DFT results

Q: What does PBE give for LiPdGaF6 in P-31c?
A: The density is 4.58 g/cm³, the energy above competing phases is 16 meV/atom and the cohesive energy is 3.84 eV/atom.

Task: estimate the r2SCAN+D4 result for C3O3N3Cl3 in C2/c.
Answer: formation energy -0.31 eV per atom

Q: What does r2SCANh give for sulvanite Cu3NbSe4?
A: The calculated band gap is 2.16 eV.
Experiment gives it an optical gap of 2.17 eV (from a Tauc plot for direct transitions, at an unstated temperature, by diffuse reflectance, on a powder).

Q: What does HSE06 give for Tm2SeS2 in C2 (remark: 4f levels left out)?
A: The calculated least direct gap is 3.32 eV.

Task: estimate the r²SCAN result for CaRhF7 in P21.
Answer: largest atomic moment 0.94 μB, magnetisation 0.00 T and lead of parallel spins over the best other order -3 meV per magnetic atom

Q: What does r²SCAN give for NiNbO4 in I41md?
A: The formation energy is -2.07 eV per atom.

Q: What does PBE give for Co4Be3B in Im-3m?
A: The net magnetic moment is 0.00 μB per atom.

Task: estimate the r2SCAN+rVV10 result for PCl3 in Pnma.
Answer: lattice energy 48.3 kJ/mol

Q: What does r²SCAN give for CuCrS2 in R3m?
A: The net magnetic moment is 0.00 μB per atom.

Task: estimate the r²SCAN result for CeMnC in P42/mmc.
Answer: net magnetic moment 0.00 μB per atom

Q: What does r²SCAN give for SrHgO2 in R-3m?
A: The volume is 20.2 Å³ per atom.
Experimentally, SrHgO2 (P3221) has a volume of 20.14 Å³/atom (diffraction).

Task: estimate the r2SCAN+D4 result for C5H4O2S2 in P-1.
Answer: density 1.69 g/cm³ and energy above competing phases 222 meV/atom